Simulation summary

| formula | symmetry | system | experiment | functional | remark | result |
|---|---|---|---|---|---|---|
| farringtonite (magnesium phosphate) | - | gap: G0W0 | - | the Bethe-Salpeter equation (on r2SCAN's bands) | - | Bethe-Salpeter binding energy Eb of the first singlet exciton 1.116 eV; energy separation from S1 to the first bright excitonic state 523 meV; splitting between the lowest singlet and the first non-dark singlet 159 meV; total oscillator strength per unit volume of the lowest-energy bright exciton 0.12 per nm³; first bright exciton's oscillator strength in its most strongly absorbed polarisation 0.3 per nm³; exciton singlet–triplet splitting 135.8 meV |
| 1T-PtSe2 | P-3m1 | - | - | r2SCAN+D4 | - | E_exf 19.6 meV/Å²; non-dispersion part of the exfoliation energy 3.6 meV/Å² |
| half-Heusler YAuSn | F-43m | - | - | DFT (r2SCAN) | - | electron band mass 0.39 m0 |
| hafnium nickel antimonide (HfNiSb) | Pnma, #62 | - | - | DFT (PBE) | - | mean atomic volume 18 A^3/atom |
| ZrSiTe | P4/nmm | wavelength: 633, thickness: 10 | - | PBEsol, for the best-conducting or the mean polarisation | above a zero of ε1 at 1.39 eV that is too damped to count | energy ħω_pl of the lowest plasma resonance (highest-conductivity or mean polarisation) 18.22 eV |
| ZrGa2 | Cmmm | - | - | DFT (r2SCAN) | - | density ρ 7.21 g/cm³; energy relative to competing phases 25 meV/atom; density of states at the Fermi level 0.29 per eV per atom |
| Ca3Sc2Ge3O12 | Ia-3d | - | - | DFT (r2SCAN) | - | electronic dielectric constant 3.54; lowest zone-center optical phonon frequency 105 cm-1; highest Γ-point phonon frequency including LO–TO splitting 826 cm-1; mean wavenumber of the polar vibrational modes 248 cm-1 |
| LiMoIr6 | P4/mmm | - | - | DFT (r2SCAN) | - | formation enthalpy -0.2 eV/atom |
| Zr₂BS MAX phase | - | - | linear thermal expansion coefficient = 7.64 10⁻⁶/K (polycrystal, 99.03% dense, 295 to 1473 K) | PBEsol, fully quasi-harmonic | - | full-QHA αV/3 at 300 K (PBEsol) 7.0 10⁻⁶/K |
| TcMn2B4 | Immm | - | - | DFT (r2SCAN) | - | density ρ 7.03 g/cm³; E_coh 5.69 eV/atom; density of states at the Fermi level 0.443 per eV per atom |
| CsSbB₂O₆ | Pna2₁, #33 | - | - | DFT (r2SCAN) | - | static relative permittivity 7 |
| LiGe(CN₂)N | P3m1, #156 | - | - | DFT (r2SCAN) | - | density ρ 3.39 g/cm³; energy relative to competing phases 177 meV/atom; E_coh 4.78 eV/atom |
| NaW2O2Br6 | Immm | - | - | r2SCAN+rVV10 | - | density ρ 5.90 g/cm³; E_coh 4.23 eV/atom; density of states at the Fermi level 0.16 per eV per atom |
| gallium tin bromide (GaSn₂Br₅) | P1̄, #2 | gap: HSE06, wavelength: 589, thickness: 500 | - | r2SCAN with independent particles and HSE06's gap, at 589 nm | - | refractive index at 589 nm (for photon energies below the direct gap) 2.45; birefringence at 589 nm (if below the direct band gap) 0.090 |
| Cs₂Br₃Cl₃ | Pmc2₁, #26 | - | - | r2SCAN+rVV10 | - | density ρ 3.67 g/cm³; energy relative to competing phases 5 meV/atom; E_coh 2.52 eV/atom |
| Ti₂AlC MAX phase | P6₃/mmc, #194 | - | - | a learned potential, at 300 K with vibrations, on a structure that the potential relaxed and DFT didn't | - | vibrationally corrected equilibrium volume at 300 K (machine learning interatomic potential) 13.89 A^3/atom |
| strontium copper silicide (Sr₃Cu₂Si₄) | P6̄2m, #189 | - | - | r2SCAN+rVV10 | - | principal component of the electric field gradient at the copper nucleus 6.62 10²¹ V/m²; EFG asymmetry parameter η at Cu 0.00; zero-field ⁶³Cu NQR line frequency 17.60 MHz; quadrupolar coupling constant CQ of copper-63 35.21 MHz |
| Li₂La₂AsI₅ | Cmmm, #65 | - | - | r2SCAN+rVV10 | - | mean atomic volume 35 A^3/atom |
| palladium antimonide (Pd₃Sb) | I4/mmm, #139 | - | - | DFT (r2SCAN) | - | net spin moment 0.0 μ_B/atom |
| ZrRu₂Be intermetallic | Fm3̄m, #225 | wavelength: 633, thickness: 10 | - | r2SCAN, from the optical spectrum | - | Drude plasma energy ħω_p 5.06 eV |
| Zn₂NbOCl₆ | C2/m, #12 | - | - | r2SCAN+rVV10 | - | density ρ 3.37 g/cm³; E_coh 3.77 eV/atom |
| silicon dibromide | Pnma, #62 | - | SiBr2 (C2/c): volume = 34.42 Å³/atom (250 K, diffraction) | optB86b-vdW | - | mean atomic volume 31 A^3/atom |
| cotunnite-type stannous chloride | Pnma, #62 | - | - | r2SCAN, of the electrons alone, at long wavelengths | - | double refraction 0.202; optical index n 2.175 |
| Ba2P2Se6 | P21/c | - | - | r2SCAN with independent particles and HSE06's gap | - | ion-clamped dielectric constant within the independent-particle approximation (IPA) 5.63; constringence 12.3; spread of the absorption onset energy E_onset between polarisations 0.08 eV; maximum theoretical power conversion efficiency (PCE) of a solar absorber layer 500 nm thick 2.0 %; α at λ = 589 nm 0.00 per μm |